{"formula": "Sn4Ge3Si3", "sg": "Imm2", "case": "uniaxial strain ε = +1.5% along [001]", "xc": "DFT (PBE)", "lattice parameter a [Å]": 4.221, "lattice parameter b [Å]": 4.254, "lattice parameter c [Å]": 30.78, "density ρ [g/cm^3]": 4.669, "average nearest-neighbor distance ⟨dNN⟩ [Å]": 2.571, "smallest first-neighbour distance of silicon [Å]": 2.499}
{"formula": "rock salt hafnium(III) nitride", "sg": "Fm-3m", "xc": "r2SCAN+SOC", "density of states within about 0.2 eV of the Fermi energy [states/eV per atom]": 0.292, "average Fermi velocity [10⁵ m/s]": 11.01}
{"formula": "PtRh", "sg": "P4/mmm", "xc": "MS2", "density of states within about 0.2 eV of the Fermi energy [states/eV per atom]": 1.589}
{"formula": "ZnCdSe2", "sg": "P-3m1", "case": "with the lattice vectors of CdZnTe2", "xc": "optB88-vdW", "CBM effective mass [m_0]": 0.15}
{"formula": "lanthanum copper oxytelluride", "sg": "P4/nmm", "xc": "HSE06+D3(BJ)", "computed band-gap energy [eV]": 2.17, "measured": "band gap = 2.3 eV (ZrCuSiAs type, direct)"}
{"formula": "Al5GaP6", "sg": "Cm", "xc": "DFT (PBE)", "remark": "doubtful", "CBM effective mass [m_0]": 0.35}
{"formula": "ScAlO3", "sg": "R3", "xc": "DFT (PBEsol)", "computed direct gap Eg,dir [eV]": 4.501}
{"formula": "MnFe2CoPt8", "sg": "Pmm2", "case": "on the lattice of MnFe2CoNi8", "xc": "DFT (PBE)", "density of states within about 0.4 eV of the Fermi energy [states/eV per atom]": 0.948, "spin polarization near EF [%]": -6.24, "maximum local spin moment [μB]": 2.912}
{"formula": "PtMg2Li", "sg": "Fm-3m", "case": "-0.5% isotropic strain within the (001) plane", "xc": "PET-OMAD-S (machine-learned potential)", "remark": "without LO-TO splitting", "highest-frequency Γ mode without LO–TO splitting [1/cm]": 362}
{"formula": "ZnCd5S6", "sg": "R3", "case": "-2% isotropic strain within the (0001) plane", "xc": "DFT (PBEsol)", "cell volume per atom [Å³/atom]": 23.2}
{"formula": "MoWO6", "sg": "P4/mmm", "case": "at 8 gigapascals", "xc": "DFT (PBEsol)", "remark": "doubtful", "density of states within about 0.2 eV of the Fermi energy [states/eV per atom]": 0.075}
{"formula": "YInN2", "sg": "P4/mmm", "xc": "DFT (PBE)", "Voigt–Reuss–Hill shear modulus [GPa]": 98.67, "polycrystalline Young's modulus (Hill) [GPa]": 243.1, "elastic stiffness constant C11 [GPa]": 294.7, "elastic stiffness constant C12 [GPa]": 63.91, "elastic stiffness constant C13 [GPa]": 94.05, "elastic stiffness constant C33 [GPa]": 265.4}
{"formula": "AuBiSSe", "sg": "R3m", "xc": "LDA (VWN)", "density of states within about 0.2 eV of the Fermi energy [states/eV per atom]": 0.261, "average Fermi velocity [10⁵ m/s]": 4.214}
{"formula": "Li2NiAlO4", "sg": "C2/m", "case": "+1.5% biaxial strain in the (001) plane, other dimensions held", "xc": "DFT (PBEsol)", "density of states within about 0.2 eV of the Fermi energy [states/eV per atom]": 0.224, "spin polarization near EF [%]": 99.81, "maximum local spin moment [μB]": 0.737, "strain energy [meV atom⁻¹]": 3.255, "⟨σ∥⟩ (tension positive) [GPa]": 4.541}
{"formula": "MgH4ZnO4", "sg": "P2/m", "xc": "PBE+D3(BJ)", "lattice parameter a [Å]": 4.571, "lattice parameter b [Å]": 3.183, "lattice parameter c [Å]": 5.508, "density ρ [g/cm^3]": 3.268, "average nearest-neighbor distance ⟨dNN⟩ [Å]": 1.200, "angle between the a and c axes of the conventional cell [°]": 90.07}
{"formula": "SnWO5", "sg": "I4mm", "xc": "CHGNet 0.3.0 (machine-learned potential)", "cell volume per atom [Å³/atom]": 19.1}
{"formula": "fluorite hafnium dioxide", "case": "at 3 gigapascals", "xc": "MS2", "CBM effective mass [m_0]": 0.83}
{"formula": "NbSeTe", "case": "ultrathin sheet", "xc": "SevenNet-l3i5 (machine-learned potential)", "remark": "without LO-TO splitting", "highest-frequency Γ mode without LO–TO splitting [1/cm]": 251}
{"formula": "CdZnSSe", "sg": "P3m1", "case": "-1% biaxial strain in the (0001) plane", "xc": "DFT (PBE)", "cell volume per atom [Å³/atom]": 24.5}
{"formula": "In7Cu2Ag2Au", "sg": "P2", "case": "-2% isotropic strain within the (001) plane", "xc": "DFT (PBEsol)", "cell volume per atom [Å³/atom]": 19.6}
{"formula": "B2 ruthenium monosilicide", "case": "-1.5% isotropic strain within the (110) plane", "xc": "PET-MAD-S 1.6 (machine-learned potential)", "remark": "without LO-TO splitting", "highest-frequency Γ mode without LO–TO splitting [1/cm]": 292}
{"formula": "NaMgF3", "sg": "Cmcm", "case": "started as Cmcm", "xc": "DFT (PBEsol)", "cell volume per atom [Å³/atom]": 11.1, "measured": "NaMgF3 (Pnma): volume = 11.15 Å³/atom (4 K, diffraction)"}
{"formula": "VAlC2", "sg": "P6_3mc", "xc": "DFT (PBEsol)", "remark": "doubtful", "ε(0)": 30.5}
{"formula": "wurtzite aluminium arsenide", "sg": "P6_3mc", "xc": "GFN1-xTB (tight binding)", "cell volume per atom [Å³/atom]": 21.7, "measured": "AlAs (F-43m): volume = 22.67 Å³/atom (diffraction)"}